## Ga2InN2As in P3m1, #156, 5 GPa
r²SCAN results
lowest optical phonon at the zone centre (negative if imaginary): 57.05 cm⁻¹

## CuSi2P3 in Imm2, #44
PET-OMat-S+D3(BJ) (machine-learned potential) results
lowest optical phonon at the zone centre (negative if imaginary): 92.94 cm⁻¹
mean lattice thermal conductivity at 300 K: 21.01 W/(m K)
mean lattice thermal conductivity at 300 K with a single isotope of each element: 21.28 W/(m K)

## LuScGa4S8 in C2/m
HSE results
lowest optical phonon at the zone centre (negative if imaginary): 43.21 cm⁻¹

## SnGe3S4 in Pm, #6, biaxially strained by -1.2% in the (001) plane
r2SCAN+rVV10 results
lowest optical phonon at the zone centre (negative if imaginary): 43.41 cm⁻¹

## Al2Y2Sc3N7 in R-3m, #166
r²SCAN results
lowest optical phonon at the zone centre (negative if imaginary): 75.51 cm⁻¹

## BaPbW2O8 in I-4m2
PET-OMAD-S (machine-learned potential) results
lowest optical phonon at the zone centre (negative if imaginary): 27.80 cm⁻¹

## AuGeP in R3m, #160
BEEF-vdW results
lowest optical phonon at the zone centre (negative if imaginary): 82.22 cm⁻¹

## W3Te4 in P6_3/m, #176
GGA-PBEsol results
lowest optical phonon at the zone centre (negative if imaginary): 52.89 cm⁻¹

## AlCo2Si in Fm-3m, #225
DFT-LDA results
lowest optical phonon at the zone centre (negative if imaginary): 232.0 cm⁻¹

## Al5N2P2Sb in R3m, #160, +0.75% uniaxial strain parallel to [11-20]
PET-OMat-S (machine-learned potential) results
lowest optical phonon at the zone centre (negative if imaginary): 54.23 cm⁻¹

## indium orthoniobate in Pnc2, #30, biaxially strained by +2.4% in the (001) plane
r²SCAN results
lowest optical phonon at the zone centre (negative if imaginary): 123.0 cm⁻¹
mean electronic relative permittivity: 4.921
long-wavelength refractive index (mean over directions): 2.218

## AlPdAu6 in I4/mmm, on the lattice of MgPdAu6
PET-OMat-S (machine-learned potential) results
lowest optical phonon at the zone centre (negative if imaginary): 38.65 cm⁻¹

## MoAs in P-6m2, on the lattice of MoP
N12 results
lowest optical phonon at the zone centre (negative if imaginary): 348.4 cm⁻¹

## SrFe2SiP in I4mm, on the lattice of CaFe2SiP
r²SCAN results
lowest optical phonon at the zone centre (negative if imaginary): 187.3 cm⁻¹

## FePb2 in I4/mcm
GGA-PBEsol results
lowest optical phonon at the zone centre (negative if imaginary): 59.34 cm⁻¹

## AuFeF6 in R-3, #148
GGA-PBEsol results
lowest optical phonon at the zone centre (negative if imaginary): 70.61 cm⁻¹

## zinc blende aluminium antimonide, biaxially strained by -2.4% in the (001) plane
PET-MAD-S 1.6 (machine-learned potential) results
lowest optical phonon at the zone centre (negative if imaginary): 313.3 cm⁻¹
mean lattice thermal conductivity at 300 K: 45.33 W/(m K)
lattice thermal conductivity across the c axis at 300 K: 43.65 W/(m K)
lattice thermal conductivity along the c axis at 300 K: 48.70 W/(m K)
mean lattice thermal conductivity at 300 K with a single isotope of each element: 46.35 W/(m K)
measured: unstrained AlSb (F-43m): thermal conductivity = 57 W/(m K) (300 K, handbook value), thermal conductivity = 0.6 W/(cm K) (298 K, lattice part); unstrained AlSb (zincblende, F-43m): thermal conductivity = 0.56 W/(cm K) (polycrystal, 300 K, large grain)

## V5TiSb2 in P-4m2, #115
MACE-MPA-0 (machine-learned potential) results
lowest optical phonon at the zone centre (negative if imaginary): 80.42 cm⁻¹

## WTi4 in I4/m, #87
r²SCAN results
lowest optical phonon at the zone centre (negative if imaginary): 74.80 cm⁻¹

## CaGeN in P4/nmm, #129, +3% uniaxial deformation along [001], cell otherwise fixed
MACE-MPA-0 (machine-learned potential) results
lowest optical phonon at the zone centre (negative if imaginary): 109.5 cm⁻¹

## PdPtTa2 in Amm2, #38
EAM (force field) results
lowest optical phonon at the zone centre (negative if imaginary): -29.13 cm⁻¹

## B11 CuTi
GGA-PBEsol results
lowest optical phonon at the zone centre (negative if imaginary): 183.5 cm⁻¹

## Hg2Cd3Se5 in I-4m2, #119, +2% uniaxial deformation along [100], cell otherwise fixed
Stillinger-Weber (force field) results
lowest optical phonon at the zone centre (negative if imaginary): 43.39 cm⁻¹

## TaZrCrMo3 in R3m, on the lattice of HfZrCrMo3
GGA-PBEsol results
lowest optical phonon at the zone centre (negative if imaginary): 122.0 cm⁻¹